Relaxed structures from a DFT study of interstitial N in GeSe2 (I-42d)

They can include metastable forms and reference structures, such as a clean host or a free molecule. Learned potentials proposed many of the starting structures, and made any amorphous part.

A periodic cell (16 Ge, 1 N and 32 Se atoms, charge -3), relaxed in DD-RSH-CAM:
49
Lattice="-11.5864 0 0 0 -11.5864 0 -5.7932 -5.7932 9.6418" pbc="T T T"
Ge -5.778 -0.012 0.01
Ge -5.794 -5.835 0.063
Ge -11.466 -11.604 0.7
Se -9.643 -9.529 1.138
Se -7.307 -7.345 1.149
Se -1.306 -7.294 1.203
Se -10.166 -4.531 1.226
Se -4.37 -4.273 1.153
Se -1.497 -1.95 1.2
Se -7.208 -1.421 1.246
Se -4.411 -10.131 1.263
Ge -5.851 -8.686 2.45
Ge -11.284 -8.587 2.4
Ge -5.832 -2.92 2.424
Ge -11.659 -3.16 2.515
Se -10.111 -12.076 2.834
Se -12.799 -10.094 3.52
Se -4.289 -7.26 3.513
Se -7.385 -4.309 3.521
N -10.451 -2.228 3.56
Se -4.376 -13.183 3.723
Se -7.187 -10.057 3.821
Se -13.095 -4.59 3.782
Se -10.192 -7.141 3.918
Ge -9.1 -2.954 4.569
Ge -14.359 -8.704 4.665
Ge -14.496 -3.063 4.872
Ge -8.681 -8.605 4.952
Se -7.605 -13.054 5.649
Se -4.22 -10.156 5.857
Se -13.044 -13.105 5.952
Se -10.259 -4.402 5.96
Se -13.088 -7.3 6.059
Se -10.14 -10.031 6.167
Se -7.268 -7.196 6.174
Se -4.356 -4.395 6.172
Ge -14.45 -11.61 7.124
Ge -8.762 -11.656 7.157
Ge -8.669 -5.615 7.298
Ge -14.582 -5.954 7.355
Se -15.983 -13.029 8.206
Se -7.238 -10.271 8.305
Se -13.042 -16.047 8.402
Se -13.039 -10.234 8.426
Se -10.12 -7.158 8.414
Se -10.111 -13.048 8.497
Se -7.378 -15.891 8.553
Se -15.977 -7.248 8.614
Ge -5.775 -11.65 9.554

A periodic cell (16 Ge and 32 Se atoms), relaxed in HSE06:
48
Lattice="-11.5864 0 0 0 -11.5864 0 -5.7932 -5.7932 9.6418" pbc="T T T"
Ge -5.792 -11.574 0.018
Ge -11.546 -11.544 0.005
Se -10.121 -10.104 1.219
Se -4.373 -10.131 1.233
Se -7.215 -7.242 1.203
Se -1.388 -7.209 1.201
Se -10.134 -4.32 1.199
Se -4.38 -4.345 1.217
Se -7.22 -1.439 1.214
Se -1.378 -1.405 1.216
Ge -11.554 -8.654 2.416
Ge -5.785 -8.665 2.429
Ge -11.559 -2.878 2.411
Ge -5.799 -2.888 2.42
Se -10.114 -13.052 3.63
Se -4.331 -13.05 3.601
Se -13.006 -10.09 3.603
Se -10.099 -7.231 3.631
Se -4.315 -7.232 3.598
Se -13.013 -4.308 3.598
Se -7.228 -4.308 3.648
Se -7.219 -10.082 3.657
Ge -14.463 -14.469 4.803
Ge -14.456 -8.66 4.804
Ge -8.676 -14.468 4.852
Ge -8.672 -8.659 4.857
Se -13.046 -13.022 6.012
Se -10.104 -10.12 6.04
Se -4.298 -10.117 5.992
Se -13.036 -7.227 6.029
Se -4.286 -4.335 6.018
Se -7.253 -13.016 6.052
Se -7.255 -7.221 6.077
Se -10.096 -4.333 6.059
Ge -14.472 -11.566 7.206
Ge -8.681 -11.563 7.25
Ge -14.451 -5.773 7.232
Ge -8.667 -5.763 7.28
Se -13.009 -15.932 8.438
Se -15.912 -12.988 8.422
Se -13.021 -10.15 8.412
Se -7.229 -10.133 8.445
Se -15.906 -7.187 8.44
Se -7.21 -15.907 8.46
Se -10.122 -12.995 8.453
Se -10.107 -7.196 8.482
Ge -17.35 -11.554 9.632
Ge -11.593 -11.576 9.636

A periodic cell (16 Ge and 32 Se atoms), relaxed in DD-RSH-CAM with forces of up to 0.10 eV/Å left:
48
Lattice="-11.5864 0 0 0 -11.5864 0 -5.7932 -5.7932 9.6418" pbc="T T T"
Ge -5.789 -11.57 0.02
Ge -11.548 -11.545 0.006
Se -10.126 -10.106 1.225
Se -4.373 -10.129 1.237
Se -7.211 -7.236 1.206
Se -1.386 -7.208 1.203
Se -10.14 -4.319 1.199
Se -4.38 -4.341 1.216
Se -7.214 -1.436 1.214
Se -1.377 -1.407 1.216
Ge -11.555 -8.652 2.419
Ge -5.783 -8.662 2.429
Ge -11.558 -2.876 2.412
Ge -5.796 -2.886 2.42
Se -10.114 -13.052 3.63
Se -4.33 -13.054 3.603
Se -13.006 -10.083 3.606
Se -10.098 -7.23 3.629
Se -4.314 -7.235 3.602
Se -13.012 -4.302 3.6
Se -7.227 -4.301 3.648
Se -7.219 -10.075 3.654
Ge -14.462 -14.468 4.807
Ge -14.457 -8.659 4.809
Ge -8.677 -14.466 4.85
Ge -8.673 -8.657 4.856
Se -13.048 -13.021 6.013
Se -7.255 -13.015 6.047
Se -10.099 -10.117 6.04
Se -4.295 -10.116 5.995
Se -13.041 -7.225 6.034
Se -4.284 -4.334 6.019
Se -7.26 -7.22 6.077
Se -10.094 -4.331 6.058
Ge -14.47 -11.566 7.207
Ge -8.679 -11.563 7.246
Ge -14.452 -5.77 7.236
Ge -8.668 -5.76 7.279
Se -13.008 -15.933 8.44
Se -15.911 -12.983 8.424
Se -13.02 -10.154 8.416
Se -7.228 -10.137 8.443
Se -15.906 -7.184 8.441
Se -7.209 -15.911 8.46
Se -10.12 -12.988 8.452
Se -10.106 -7.191 8.481
Ge -17.352 -11.554 9.632
Ge -11.59 -11.574 9.639

A periodic cell (16 Ge, 1 N and 32 Se atoms, net moment 1 μB), relaxed in HSE06 with forces of up to 0.16 eV/Å left:
49
Lattice="-11.5864 0 0 0 -11.5864 0 -5.7932 -5.7932 9.6418" pbc="T T T"
Ge -5.762 -5.817 0.048
Ge -0.038 -5.811 0.005
Ge -0.139 -11.416 0.071
N -10.92 -10.107 1.163
Se -4.339 -10.147 1.209
Se -7.192 -7.277 1.245
Se -1.501 -7.244 1.181
Se -4.314 -4.356 1.209
Se -10.213 -4.341 1.197
Se -7.187 -1.465 1.17
Se -1.502 -1.425 1.185
Se -9.144 -10.262 1.425
Ge -11.717 -8.818 2.288
Ge -5.731 -8.692 2.449
Ge -11.632 -2.86 2.37
Ge -5.751 -2.892 2.376
Se -10.148 -7.453 3.42
Se -10.158 -13.038 3.562
Se -4.351 -13.042 3.617
Se -13.101 -10.166 3.646
Se -4.276 -7.255 3.626
Se -13.044 -4.286 3.615
Se -7.232 -4.3 3.559
Se -6.994 -10.134 3.833
Ge -2.91 -14.46 4.829
Ge -8.687 -8.75 4.764
Ge -8.698 -2.887 4.751
Ge -14.479 -8.697 4.88
Se -10.14 -4.358 5.911
Se -7.292 -13.038 5.989
Se -10.134 -10.159 5.987
Se -7.311 -7.239 5.962
Se -4.334 -4.328 6.025
Se -13.068 -13.041 6.063
Se -4.314 -10.114 6.136
Se -13.078 -7.239 6.102
Ge -8.717 -11.599 7.208
Ge -8.72 -5.776 7.16
Ge -14.474 -11.595 7.292
Ge -14.493 -5.736 7.266
Se -12.912 -15.921 8.327
Se -7.344 -15.879 8.377
Se -10.143 -13.024 8.43
Se -7.251 -10.186 8.402
Se -10.115 -7.202 8.415
Se -15.936 -13.025 8.48
Se -13.018 -10.188 8.501
Se -15.965 -7.022 8.601
Ge -11.561 -5.784 9.626

A periodic cell (16 Ge, 1 N and 32 Se atoms, net moment 1 μB), relaxed in DD-RSH-CAM with forces of up to 0.10 eV/Å left:
49
Lattice="-11.5864 0 0 0 -11.5864 0 -5.7932 -5.7932 9.6418" pbc="T T T"
Ge -5.763 -5.818 0.046
Ge -0.038 -5.811 0.006
Ge -0.136 -11.408 0.075
N -10.93 -10.109 1.162
Se -4.341 -10.147 1.207
Se -7.187 -7.276 1.246
Se -1.496 -7.249 1.179
Se -4.318 -4.359 1.209
Se -10.216 -4.34 1.196
Se -7.183 -1.468 1.166
Se -1.494 -1.418 1.187
Se -9.165 -10.277 1.44
Ge -11.714 -8.825 2.283
Ge -5.727 -8.691 2.447
Ge -11.63 -2.858 2.37
Ge -5.75 -2.892 2.376
Se -10.154 -7.456 3.418
Se -10.158 -13.042 3.568
Se -4.351 -13.045 3.617
Se -13.1 -10.161 3.646
Se -4.276 -7.258 3.629
Se -13.043 -4.28 3.614
Se -7.23 -4.296 3.561
Se -6.995 -10.129 3.827
Ge -2.91 -14.461 4.829
Ge -8.688 -8.75 4.759
Ge -8.697 -2.889 4.755
Ge -14.477 -8.696 4.882
Se -10.135 -4.361 5.911
Se -7.294 -13.036 5.989
Se -10.129 -10.161 5.983
Se -7.316 -7.238 5.956
Se -4.33 -4.329 6.024
Se -13.071 -13.04 6.06
Se -4.311 -10.115 6.133
Se -13.082 -7.237 6.103
Ge -8.715 -11.597 7.207
Ge -8.717 -5.777 7.16
Ge -14.474 -11.595 7.29
Ge -14.493 -5.735 7.268
Se -12.916 -15.922 8.335
Se -7.344 -15.881 8.378
Se -10.142 -13.019 8.429
Se -7.251 -10.188 8.405
Se -10.113 -7.197 8.416
Se -15.936 -13.02 8.48
Se -13.019 -10.192 8.502
Se -15.968 -7.013 8.602
Ge -11.561 -5.784 9.626

A periodic cell (16 Ge, 1 N and 32 Se atoms, charge -2, atomic moments summing to 0.7 μB), relaxed in r2SCAN+rVV10:
49
Lattice="-11.5864 0 0 0 -11.5864 0 -5.7932 -5.7932 9.6418" pbc="T T T"
Ge -5.798 -5.86 0.129
Ge -11.626 -11.221 0.217
Se -4.243 -10.098 1.018
Se -1.675 -7.213 1.03
Se -10.307 -4.339 1.13
Se -7.161 -1.457 1.124
N -10.832 -9.828 1.198
Se -4.308 -4.34 1.221
Se -1.478 -1.323 1.23
Se -7.214 -7.418 1.275
Se -9.101 -10.151 2.03
Ge -11.823 -8.642 2.284
Ge -5.675 -8.84 2.447
Ge -11.686 -2.866 2.375
Ge -5.758 -2.877 2.387
Se -10.138 -13.078 3.519
Se -13.179 -10.132 3.59
Se -4.29 -7.259 3.598
Se -10.58 -7.198 3.598
Se -7.211 -4.343 3.559
Se -4.375 -13.021 3.668
Se -13.066 -4.321 3.651
Se -6.704 -10.392 3.805
Ge -8.882 -8.902 4.264
Ge -8.712 -2.932 4.754
Ge -2.936 -14.479 4.855
Ge -14.498 -8.672 4.891
Se -7.359 -7.302 5.828
Se -10.273 -10.161 5.902
Se -7.351 -13.013 5.977
Se -10.086 -4.379 5.997
Se -4.376 -4.357 6.043
Se -13.086 -13.012 6.05
Se -13.095 -7.226 6.149
Se -4.324 -10.051 6.23
Ge -8.847 -11.528 7.115
Ge -8.56 -5.856 7.134
Ge -14.495 -11.587 7.337
Ge -14.516 -5.734 7.32
Se -12.94 -15.902 8.347
Se -7.282 -10.133 8.264
Se -10.104 -7.234 8.336
Se -7.297 -15.843 8.425
Se -10.184 -13.007 8.417
Se -15.961 -13.048 8.503
Se -13.049 -10.193 8.579
Se -15.944 -6.949 8.765
Ge -5.942 -11.595 9.566
Ge -11.506 -5.788 9.565
